[DFT-PBE] cubic Zn (001) surface (Fm-3m), t_film = 7.7 Å (remark: doubtful: the k-mesh, or the interpolation on it, may be too coarse): N(E) within ~0.2 eV of EF = 0.314 states/eV per atom
[DFT-PBE] CdHgZn3S5 (R3m): electron band mass = 0.14 m_0
[SevenNet-0+D3(BJ) (machine-learned potential)] tetragonal GaPO4 (I-4): mean atomic volume = 14.8 Å³ per atom; vs experimental value: GaPO4 (P3121): volume = 12.60 Å³/atom (173 K, diffraction)
[r2SCAN+D3(BJ)] monoclinic ordered Mg0.2Cd0.8S0.2Te0.8 (Cm) (remark: doubtful: it includes the strain energy of another functional's geometry): E_form = -0.67 eV per atom
[DFT-HSE06] tetragonal CrNbO4 (100) surface (I-4m2), t_film = 7.7 Å (remark: doubtful: this k-mesh is coarse for a metal): electron affinity χ = 4.10 eV
[MACE-MPA-0 (machine-learned potential)] rhombohedral ordered Mg0.5Hg0.5Se0.5Te0.5 (R3m), P(Se) center, sublattice concentration 1/7: substitution energy = 1.53 eV
[DFT-r2SCAN] ZrVN2 (R-3m), (10-10) surface, 5.4 Å film: N(E) within ~0.2 eV of EF = 0.402 states/eV per atom
[PBE+D3(BJ)] monoclinic InGa5Te5Se (Cm), ultrathin sheet, 2L (remark: doubtful): electron affinity χ = 4.12 eV
[DFT-PBEsol] K3NaTeSeO8 (P3m1): electron band mass = 0.63 m_0
[DFT-PBEsol] rock salt ZnS (remark: doubtful): N(E) within ~0.4 eV of EF = 0.130 states/eV per atom
[DFT-PBEsol] CdZn2S2Se (P3m1), neutral S vacancy (next to 1 Cd and 3 Zn), 24-atom cell, from the pure elements: E_form = 3.20 eV
[DFT-PBE] orthorhombic ScTiN2 (010) surface (Pmmn), t_film = 8.8 Å: mean nearest-neighbour (NN) spacing = 2.104 Å, extent of the slab's atomic coordinates along the surface normal = 6.609 Å, separation of the closest pair of atoms = 1.970 Å
[DFT-PBE] hexagonal KNbS2 (11-20) surface (P63/mmc), t_film = 3.4 Å: calculated energy band gap = 0.00 eV
[DFT (LDA)] orthorhombic SbSeI (Pnma), neutral I(i) center, supercell of 24 atoms: calculated maximum gap around the Fermi energy = 0.290 eV, calculated E_gap (HOMO-LUMO) = 0.000 eV; vs experimental value: undoped SbSeI (Pnma): optical gap = 1.66 eV (single crystal, 300 K, optical transmission)
[PW91] quartz (SiO2) (P3121), (0001) facet, t_film = 5.5 Å: calculated energy band gap = 3.62 eV; vs experimental value: bulk SiO2 (quartz, P3121): band gap = 9.0 eV (approximate)
[rev-vdW-DF2] monoclinic SeS2 (C2): calculated energy band gap = 1.33 eV
[DFT-PBEsol] MnSb (P63/mmc), (10-10) surface, 13.8 Å film: net spin moment = 1.57 μB per atom
[DFT-r2SCAN] trigonal ordered Mg0.25Cd0.25Zn0.5S (P3m1), neutral S(i) center, +1.5% biaxial (0001) strain, 32-atom supercell, elemental reference states (remark: doubtful: it includes the strain energy of another functional's geometry): E_form = 1.80 eV
[DFT-PBE] TaSi2, (0001) slab, thickness ≈ 9 Å, Hf substituted for the outermost Ta: work function φ = 3.54 eV
[DFT-PBEsol] rhombohedral ordered ZnS0.5Se0.5 (11-20) surface (R3m), t_film = 3.9 Å: E_vac − E_VBM = 5.94 eV
[PBE+D3(BJ)] TiVTe4 (P2/m), sheet, 1 layer: work function φ = 4.71 eV
[RPBE] zinc-blende GaN (F-43m), O substituting for N, 1 in 16 (remark: doubtful): substitution energy = -1.34 eV
[DFT-PBEsol] TaMoTe3Se, ultrathin sheet (remark: doubtful): N(E) within ~0.4 eV of EF = 0.592 states/eV per atom
[PBE+D3(BJ)] orthorhombic ordered NbW0.5Mo0.5Se4 (Pmm2), neutral Vac(Nb) center (site 2 of 2), 24-site supercell, all Δμ = 0 relative to the elemental phases: E_form = 5.23 eV
[DFT-r2SCAN] TaNbCo6 (Fm-3m), Mo substituting for Ta, 1 in 4: substitution energy = 0.91 eV
[DFT-PBEsol] orthorhombic LiHS (Pmc21): calculated maximum gap around the Fermi energy = 3.270 eV, calculated E_gap (HOMO-LUMO) = 3.270 eV
[PET-OMAD-S (machine-learned potential)] tetragonal ordered In0.25Sc0.5Ga0.25N (I-4m2): mean atomic volume = 11.2 Å³ per atom
[PBE0] rhombohedral ordered NaLiTe0.5Se0.5 (R3m): calculated maximum gap around the Fermi energy = 3.653 eV, calculated E_gap (HOMO-LUMO) = 3.653 eV
[DFT (LDA)] 1T-TaS2, ultrathin sheet, number of layers: 1: N(E) within ~0.2 eV of EF = 0.505 states/eV per atom
[DFT-PBE] tetragonal MnFePtCo (110) surface (P4mm), t_film = 6.1 Å: mean nearest-neighbour (NN) spacing = 2.489 Å, extent of the slab's atomic coordinates along the surface normal = 4.359 Å, separation of the closest pair of atoms = 2.326 Å
[MACE-MPA-0 (machine-learned potential)] triclinic ZrSSe (P1), Al(Zr) center (next to 3 S and 3 Se), sublattice concentration 1/12 (remark: doubtful: it includes the strain energy of another functional's geometry): substitution energy = 2.76 eV
[AM05] D03 Fe3Ni: N(E) within ~0.4 eV of EF = 1.095 states/eV per atom, spin polarization near the Fermi level = -49.59 %, highest spin magnetic moment among all atomic sites = 2.647 μB